Computed values

SrCoPdO6 in P-31m, #162, -1% [0001] uniaxial strain | PET-OMat-S (machine-learned potential) | cell volume per atom 13.3 Å^3/atom
NbCrMo2C2N2 in P-3m1, #164, +1.5% [11-20] uniaxial strain | r²SCAN | cell volume per atom 10.1 Å^3/atom
ordered NiGe0.5Si0.5 in P2_1/m, #11 | WC | cell volume per atom 12.6 Å^3/atom
Mg2ZnAl in P4mm | DFT-LDA | cell volume per atom 17.7 Å^3/atom
Na2CuF4 in P2_1/c, #14, ε_biax = -1.2% in the (010) plane | GGA-PBEsol | cell volume per atom 12.1 Å^3/atom; vs observed: unstrained Na2CuF4 (P21/c): volume 12.26 Å³/atom (diffraction)
Sc4AuCu2Zn in R-3m, #166 | r²SCAN | cell volume per atom 18.0 Å^3/atom
PbTe in P63/mmc | HSE | cell volume per atom 35.1 Å^3/atom; vs observed: PbTe (Fm-3m): volume 33.60 Å³/atom (diffraction)
In2Te in Cmcm, #63 | SevenNet-l3i5 (machine-learned potential) | cell volume per atom 32.4 Å^3/atom
Sr6SnO8 in Fm-3m, #225 | N12 | cell volume per atom 17.0 Å^3/atom
CuMoSe4 in P1, #1, 67% unlike-species pairs, P1 ordering | SevenNet-l3i5 (machine-learned potential) (remark: doubtful: a label or description may not fit the structure that was computed) | cell volume per atom 20.4 Å^3/atom
rock-salt HgO in Fm-3m, #225 | r²SCAN | cell volume per atom 14.5 Å^3/atom; vs observed: HgO (Imm2): volume 16.13 Å³/atom (diffraction)
Nb2Mo2AgCu3 in P4mm, #99, ε_biax = -0.8% in the (001) plane | GGA-PBEsol | cell volume per atom 14.8 Å^3/atom
Ag5Pd3Al in Imm2, #44, ε_biax = +2.4% in the (010) plane | GGA-PBEsol | cell volume per atom 16.0 Å^3/atom
Sr2Pt3ZnGe4 in P-4m2 | optB88-vdW | cell volume per atom 20.5 Å^3/atom
Ba4PdCuZn2 in P-6m2, #187 | vdW-DF2 | cell volume per atom 39.3 Å^3/atom
ordered Zr0.5Ti0.5S2 in P2/m, #10, ε_biax = -3% in the (100) plane | rev-vdW-DF2 | cell volume per atom 19.7 Å^3/atom
GaB3N4 in Imm2, #44 | PET-MAD-S 1.6+D3(BJ) (machine-learned potential) | cell volume per atom 10.8 Å^3/atom
GaAlSbAs in Pmm2 | GGA-PBEsol | cell volume per atom 25.8 Å^3/atom
Na2CuSnCl6 in R3, #146, at 2 GPa | GGA-PBEsol | cell volume per atom 22.3 Å^3/atom
ZrAg6Al in P4/mmm, #123 | GGA-PBEsol | cell volume per atom 17.3 Å^3/atom
Mn7Ru in Im-3m, #229 | DFT-LDA (remark: doubtful) | cell volume per atom 10.7 Å^3/atom
InGa2Al3P6 in R3 | MS1 | cell volume per atom 21.4 Å^3/atom
GeSi6C3 in R3m, #160, at 3 GPa | r²SCAN+rVV10 (remark: doubtful: the cell's symmetry or starting geometry may have kept it from a lower structure) | cell volume per atom 13.5 Å^3/atom
YCr2Si2 in I4/mmm, #139, ε_biax = -2% in the (001) plane | GGA-PBEsol | cell volume per atom 15.3 Å^3/atom
Hf3Fe in Pm-3n, #223 | HSE (remark: not the ground state) | cell volume per atom 20.3 Å^3/atom
α-CO, at 0.5 GPa | r²SCAN+D3(BJ) | cell volume per atom 18.2 Å^3/atom
PbSrSc4O8 in P-31m, #162 | HSE | cell volume per atom 16.6 Å^3/atom
Ga2AlAs3 in Cm, #8 | HSE | cell volume per atom 22.9 Å^3/atom
Mg2Zn2SiGeO8 in Cm, at 12 GPa | PET-OMat-S+D3(BJ) (machine-learned potential) | cell volume per atom 10.1 Å^3/atom
Co3Ag2Cu2 in C2/m, #12 | MACE-MPA-0 (machine-learned potential) | cell volume per atom 13.5 Å^3/atom
SbAlCl6 in C2/m | CHGNet 0.3.0+D3(BJ) (machine-learned potential) | cell volume per atom 27.7 Å^3/atom
Au2Bi2O2SSe in P4mm, #99 | HSE06+D3 | cell volume per atom 17.9 Å^3/atom